Calculated properties

HSE06@PBE gives spinel cadmium indate a computed min. direct gap of 2.344 eV.

As measured, LiAs (P21/c) has a volume of 18.01 Å³/atom (diffraction). WC gives lithium monoarsenide (LiAs) (P4/mmm, tetragonal) a volume of 16.0 Å^3/atom.

SevenNet-l3i5 (machine-learned potential) gives CuGaF4 (R-3m, rhombohedral) a formation enthalpy of -1.89 eV atom⁻¹.

rev-vdW-DF2 predicts that PbZrBr6 (P312, trigonal) (remark: without LO-TO splitting) has a highest optical phonon frequency at Γ of 209 cm⁻¹.